Calculated properties

When NaBiS2 (space group I41/amd) is calculated with MACE-MPA-0 (machine-learned potential), the formation energy per atom is -0.7 eV atom⁻¹.

When Mn2AuGa (space group P4/mmm) is calculated with LDA (remark: doubtful: it includes the strain energy of another functional's geometry), the formation energy per atom is 0.2 eV atom⁻¹.

When CsBiZr2O6 (space group P4/mmm) is calculated with SevenNet-l3i5 (machine-learned potential), the formation energy per atom is -2.4 eV atom⁻¹.

When CdHgSnS₄ (space group I4̄) is calculated with PBE, the formation energy per atom is -0.4 eV atom⁻¹.

We ran PET-MAD-S 1.6 (machine-learned potential) on ZrTa₃Si₄ (space group Pm) and found that its formation energy per atom is -0.6 eV atom⁻¹.

When PbS₂O₅ (space group P2₁/c) is calculated with PBE, the formation energy per atom is -1.1 eV atom⁻¹.

When SnSiC₂ (space group R3m) is calculated with PBEsol, the formation energy per atom is 0.4 eV atom⁻¹.

When RuAsBr (space group P-6m2) is calculated with rev-vdW-DF2, the formation energy per atom is 0.1 eV atom⁻¹.

We ran PET-OMat-S (machine-learned potential) on MgCdZn₂S₄ (space group Amm2) and found that its formation energy per atom is -0.9 eV atom⁻¹.

When BaSrZr₂O₆ (space group Amm2) is calculated with RPBE (remark: doubtful: it includes the strain energy of another functional's geometry), the formation energy per atom is -3.1 eV atom⁻¹.

When LiAlS₂ (lithium aluminum disulfide) (space group R3̄m) is calculated with LDA, the formation energy per atom is -1.4 eV atom⁻¹.

When Ga2Al2PN3 (space group Pmm2) is calculated with MACE-MPA-0 (machine-learned potential), the formation energy per atom is -0.7 eV atom⁻¹.

We ran PBE on a sheet of TiPtS₃Se and found that its formation energy per atom is -0.8 eV atom⁻¹.

We ran PBEsol on SnSiO₄ (space group C2/c) (remark: doubtful) and found that its formation energy per atom is -2.1 eV atom⁻¹.

We ran PBE on ZnTiCTe (space group R3m) and found that its formation energy per atom is 0.2 eV atom⁻¹.

When PbSc₂SnO₆ (space group P4/mmm) is calculated with PBE, the formation energy per atom is -1.9 eV atom⁻¹.

In experiments on CoAs (Pnma), the formation enthalpy is -40.6 kJ/mol (298.15 K). We ran PBE on CoAs (space group P63/mmc) and found that its formation energy per atom is -0.3 eV atom⁻¹.

Experimentally, LaZn (Pm-3m) has a formation enthalpy of -60 kJ/mol (give or take 0.053, at 298 K, by solution calorimetry in tin). We ran r²SCAN on LaZn (space group Pm-3m) and found that its formation energy per atom is -0.3 eV atom⁻¹.

When YAgSTe (space group Pmm2) is calculated with PBEsol, the formation energy per atom is -1.1 eV atom⁻¹.

When ErFe3Mn3Sn6 (space group P6mm) is calculated with PBE, the formation energy per atom is -0.1 eV atom⁻¹.

We ran BLYP on YScSi₂O₇ (space group C2/m) (remark: doubtful: it includes the strain energy of another functional's geometry) and found that its formation energy per atom is -3.3 eV atom⁻¹.

We ran r²SCAN on CuCdScO₃ (space group P3m1) and found that its formation energy per atom is -1.9 eV atom⁻¹.

When pyrite-type copper disulfide (Pbca prior to optimization) is calculated with PET-OMat-S (machine-learned potential) (remark: doubtful: it includes the strain energy of another functional's geometry), the formation energy per atom is -0.1 eV atom⁻¹.

We ran PET-OMat-S (machine-learned potential) on WMo₃ (space group P1̄) and found that its formation energy per atom is 0.0 eV atom⁻¹.

When AgH₂N (space group P4₂/ncm) is calculated with PBE+D3(BJ), the formation energy per atom is 0.2 eV atom⁻¹.

Measurements on MgAg (Pm-3m) find a formation enthalpy of -36.9 kJ/mol (at 273 K, by solution calorimetry). We ran PBEsol on B2 MgAg and found that its formation energy per atom is -0.3 eV atom⁻¹.

When Mo₂S₂SeTe (space group P3m1) is calculated with PBE (remark: doubtful: it includes the strain energy of another functional's geometry), the formation energy per atom is -0.6 eV atom⁻¹.

We ran r2SCAN+rVV10 on ZrMoN₂ (space group P3̄m1) and found that its formation energy per atom is -1.1 eV atom⁻¹.

We ran PBEsol on K2BiNbO6 (space group Fm-3m) (remark: doubtful: it includes the strain energy of another functional's geometry) and found that its formation energy per atom is -1.9 eV atom⁻¹.

We ran r2SCAN+rVV10 on Cd₂TeSe (space group P4mm) (remark: doubtful: it includes the strain energy of another functional's geometry) and found that its formation energy per atom is -0.5 eV atom⁻¹.

We ran PBEsol on InGaTe₃ (space group R32) (remark: doubtful: it includes the strain energy of another functional's geometry) and found that its formation energy per atom is -0.1 eV atom⁻¹.

We ran PBEsol on NbV₃O₈ (space group Cmmm) and found that its formation energy per atom is -2.5 eV atom⁻¹.